HSE06 run on NaCu2PSe2S2 (space group Fmm2) finished: theoretical electronic band gap = 2.50 eV
r2SCAN+D3(BJ) run on Mg3ZnTi2O8 (space group R-3m) finished: theoretical electronic band gap = 4.18 eV
r²SCAN run on SrY2O4 (space group Fd-3m) finished: theoretical electronic band gap = 4.34 eV; vs experiment: SrY2O4 (Pnma): band gap 6.1 eV (vacuum-ultraviolet reflectance)
HSE06 run on monoclinic BaSr₃Ge₂Se₈ (space group Pm, No. 6) finished: theoretical electronic band gap = 2.32 eV
HSE06 run on tetragonal Sc₂RuMg (space group P4/mmm, No. 123), at 1.5 GPa finished: theoretical electronic band gap = 0.00 eV
HSE06 run on orthorhombic Mg₃HgS₃Te (space group Pmm2, No. 25) finished: theoretical electronic band gap = 1.56 eV
HSE06 run on beta-MoO₃ finished: theoretical electronic band gap = 2.99 eV; vs experiment: MoO3 (orthorhombic alpha-MoO3, Pnma): band gap 3.2 eV
HSE06 run on monoclinic Ca₃SnPb₂Te₆ (space group C2/m, No. 12) finished: theoretical electronic band gap = 1.03 eV
HSE06 run on TiMo2Si2C5 (space group R3m), +1% biaxial strain in the (0001) plane finished: theoretical electronic band gap = 0.00 eV
HSE06 run on monoclinic RbKTl₂Au₄Te₄ (space group C2/m, No. 12) finished: theoretical electronic band gap = 0.00 eV
LDA run on rhombohedral SnZn₃Se₃Te (space group R3m, No. 160) finished: theoretical electronic band gap = 0.00 eV
HSE06 run on TaWMo2As4 (space group Pmm2), on the lattice of TaWMo2P4 finished: theoretical electronic band gap = 0.00 eV